SrLu2HfO6 (space group R-3), +2% biaxial strain in the (0001) plane / HSE06 / volume per atom 15.4 Å^3/atom
rhombohedral Au$_{2}$PdSn$_{4}$ (space group R-3m) / r2SCAN+SOC / volume per atom 22.9 Å^3/atom
orthorhombic C$_{3}$Te$_{2}$ (space group Cmce), at 8 GPa / r2SCAN+D3(BJ) / volume per atom 15.8 Å^3/atom
Bi2O3 (space group P-421c) / MS2 / volume per atom 16.8 Å^3/atom [experimental value: volume 16.91 Å³/atom (diffraction)]